Simulation summary

Task: estimate the DFT (r2SCAN) result for Ba2 Ca1 S3 [#164].
Answer: volume 29.6 Å³ per atom

Task: estimate the PET-MAD-S 1.6+D3(BJ) (machine-learned potential) result for Ag1 Fr1 Hg1 S2 [#119].
Answer: shear modulus (Hill average) 16.16 GPa, Young's modulus (Hill average) 41.43 GPa, elastic constant C11 58.83 GPa, elastic constant C12 12.17 GPa, elastic constant C13 22.03 GPa and elastic constant C33 54.99 GPa

Task: estimate the DFT (PBEsol) result for AlAgCu2 [P2/m] (on the lattice of NiAgCu2).
Answer: electron-phonon coupling constant λ 0.271 and electrons' mean free path at 300 K 18.17 nm

Q: What does DSH give for Li3 Nb1 S3 Te1 [#160] (-1% biaxial strain in the (0001) plane)?
A: The computed band gap is 4.32 eV.

Task: estimate the DFT-LDA result for Ba2 Bi1 Nb1 O6 [#148].
Answer: computed band gap 2.05 eV
In experiments on Ba2 Bi1 Nb1 O6 (double perovskite, R-3), the band gap is 2.8 eV (film, 300 K, UV-vis-NIR absorption).

Task: estimate the TPSS result for SrNbO3 [R-3c].
Answer: volume 13.3 Å³ per atom
In experiments on SrNbO3 (Pnma), the volume is 13.07 Å³/atom (diffraction).

Q: What does DFT (PBEsol) give for Zn3MoN4 [Pmn21] (-1% biaxial strain in the (001) plane)?
A: The volume is 11.8 Å³ per atom.
As measured, unstrained Zn3MoN4 (Pmn21) has a volume of 12.33 Å³/atom (295 K, diffraction).

Task: estimate the rVV10 result for S5 Te3 Ti1 W3 [#156].
Answer: volume 21.5 Å³ per atom

Task: estimate the DFT (PBEsol) result for Cu2 In1 [#63].
Answer: volume 14.7 Å³ per atom

Task: estimate the DFT (PBEsol) result for H4NF [P-43m] (+3% shear strain between [110] and [001]).
Answer: lowest optical phonon at the zone centre (negative if imaginary) 225.1 cm⁻¹

Task: estimate the DFT (PBEsol) result for LaYGaIn [F-43m].
Answer: bulk modulus 62 GPa

Q: What does DFT (r2SCAN) give for N1 W1 [#189]?
A: The computed band gap is 0.00 eV.

Q: What does hybrid DFT (HSE06) give for Pt1 S3 Si1 [#12]?
A: The computed band gap is 2.70 eV.

Task: estimate the DFT (r2SCAN) result for Hg3 Te4 Zn1 [#6] (-1.2% uniaxial strain along [100]).
Answer: volume 33.5 Å³ per atom

Q: What does DFT (r2SCAN) give for C4 Si1 Ta1 Zr2 [#156] (-1.5% biaxial strain in the (11-20) plane)?
A: The volume is 14.1 Å³ per atom.

Task: estimate the GFN1-xTB (tight binding) result for As6 Ga5 In1 [#156].
Answer: bulk modulus 59 GPa